According to rSCAN, LaPPb2S6 (C2/m) (remark: doubtful: the average over energy may be far from the value at the Fermi level itself, and can even change the other way) has a density of states within about 0.2 eV of the Fermi energy of 0.125 states/eV per atom. According to DFT-PBE, Zr2Ti2VN5 (zirconium titanium vanadium nitride) (R-3m) (biaxially strained by +0.8% in the (0001) plane) has a density of states within about 0.2 eV of the Fermi energy of 0.509 states/eV per atom, an E_strain of 2.134 meV/atom and a mean in-plane stress σ∥ (positive = tensile) of 3.560 GPa. According to RPBE, CaF2-type NiSi2 has a density of states within about 0.2 eV of the Fermi energy of 0.304 states/eV per atom and a mean carrier speed at the Fermi energy of 6.863 10⁵ m/s. According to r2SCAN+rVV10, Co5PdNi4 intermetallic (P3m1) has a density of states within about 0.2 eV of the Fermi energy of 0.891 states/eV per atom, a DOS spin polarization near EF of -68.90 % and a largest local magnetic moment (spin contribution) of 1.976 μB. According to DFT-PBE, TiNbGe2 (titanium niobium germanide) (Cmmm) (at 2.5 GPa) has a density of states within about 0.2 eV of the Fermi energy of 0.545 states/eV per atom and a mean carrier speed at the Fermi energy of 4.121 10⁵ m/s. At the optB88-vdW level, YNbSe2Te2 (P-6m2) (at 2 GPa) shows a density of states within about 0.2 eV of the Fermi energy of 0.954 states/eV per atom. According to DFT-r2SCAN, L10 FePt (P4/mmm) has a density of states within about 0.2 eV of the Fermi energy of 0.601 states/eV per atom, a mean carrier speed at the Fermi energy of 5.571 10⁵ m/s, a DOS spin polarization near EF of -53.70 % and a largest local magnetic moment (spin contribution) of 3.222 μB. In experiments on it, the ordered moment is 2.8 μB (for Fe, by neutron diffraction, on a bulk sample). At the DFT-PBEsol level, CrNiAs (chromium nickel arsenide) (P-62m) shows a density of states within about 0.2 eV of the Fermi energy of 0.558 states/eV per atom, a DOS spin polarization near EF of 49.09 % and a largest local magnetic moment (spin contribution) of 2.721 μB. Experimentally, it has an ordered moment of 1.25 μB (powder, for Cr, neutron diffraction). According to DFT-PBEsol, MnFeNi2 (Pmmm) (+1% biaxial strain in the (100) plane) has a density of states within about 0.2 eV of the Fermi energy of 0.884 states/eV per atom, a DOS spin polarization near EF of -46.40 % and a largest local magnetic moment (spin contribution) of 3.282 μB. At the DFT-PBEsol level, AlCNb2 MAX phase shows a density of states within about 0.2 eV of the Fermi energy of 0.394 states/eV per atom, a modulus of rigidity (Hill average) of 124.0 GPa, a VRH-averaged elastic modulus E of 304.7 GPa, an elastic stiffness c11 of 336.4 GPa, an elastic stiffness c12 of 98.31 GPa and an elastic stiffness c13 of 125.4 GPa. When it is measured, the shear modulus is 117 GPa (polycrystal, ultrasonic speeds of sound) and the Young's modulus is 286 GPa. According to vdW-DF-cx, Li2AgIn intermetallic (F-43m) has a density of states within about 0.2 eV of the Fermi energy of 0.324 states/eV per atom and a mean carrier speed at the Fermi energy of 10.29 10⁵ m/s. At the DFT (LDA) level, Al2Ni (Immm) shows a density of states within about 0.2 eV of the Fermi energy of 0.262 states/eV per atom and a mean carrier speed at the Fermi energy of 7.879 10⁵ m/s. At the DFT-PBE level, ordered Sn0.5Ge0.5 (P2/c) shows a density of states within about 0.2 eV of the Fermi energy of 0.453 states/eV per atom and a mean carrier speed at the Fermi energy of 10.47 10⁵ m/s. At the DFT-PBEsol level, CHf2N3V2 (C2/m) (under biaxial strain of +3% in the (100) plane, other dimensions fixed) shows a density of states within about 0.2 eV of the Fermi energy of 0.561 states/eV per atom, an E_strain of 35.16 meV/atom and a mean in-plane stress σ∥ (positive = tensile) of 17.11 GPa. According to PBE+SOC, NaCl-type CdTe has a density of states within about 0.2 eV of the Fermi energy of 0.440 states/eV per atom and a mean carrier speed at the Fermi energy of 4.722 10⁵ m/s. According to DFT-PBE, PdNiGe2 (Pmn21) (+1.8% shear strain between [100] and [001]) has a density of states within about 0.2 eV of the Fermi energy of 0.309 states/eV per atom. At the DFT-PBEsol level, Cu2In2SnSb (copper indium tin antimonide) (P-4m2) (biaxially strained by +4.5% in the (001) plane) shows a density of states within about 0.2 eV of the Fermi energy of 0.374 states/eV per atom, an E_strain of 32.54 meV/atom and a mean in-plane stress σ∥ (positive = tensile) of 4.883 GPa. At the DFT-PBE level, TaMoC2 (tantalum molybdenum carbide) (P4/mmm) (ε_[110] = -1%, uniaxial) shows a density of states within about 0.2 eV of the Fermi energy of 0.472 states/eV per atom, an E_strain of 2.254 meV/atom and a uniaxial tensile stress (negative in compression) of -6.766 GPa. At the DFT-PBEsol level, CoNiGe4 (R-3m) shows a density of states within about 0.2 eV of the Fermi energy of 0.341 states/eV per atom. According to DFT-PBE, InTe (indium telluride) (Fm-3m) (at 4 GPa) has a density of states within about 0.2 eV of the Fermi energy of 0.449 states/eV per atom. At the optB88-vdW level, Pb2HfNbO6 (P4/mmm) (+2.25% shear strain between [110] and [001]) shows a density of states within about 0.2 eV of the Fermi energy of 0.348 states/eV per atom. According to r2SCAN+rVV10, ZrWTe8 (zirconium tungsten telluride) (P422) (biaxially strained by +2% in the (110) plane) has a density of states within about 0.2 eV of the Fermi energy of 0.270 states/eV per atom. According to LDA (VWN), Re3B (rhenium boride) (Cmcm) (at 20 GPa) has a density of states within about 0.2 eV of the Fermi energy of 0.534 states/eV per atom. At the DFT-PBEsol level, MnFeAs (P-62m) (+2% biaxial strain in the (0001) plane, other dimensions held) shows a density of states within about 0.2 eV of the Fermi energy of 0.635 states/eV per atom, a DOS spin polarization near EF of -49.85 % and a largest local magnetic moment (spin contribution) of 3.020 μB. In experiments on unstrained MnFeAs (P4/nmm), the ordered moment is 3.6 μB (for Mn, neutron diffraction).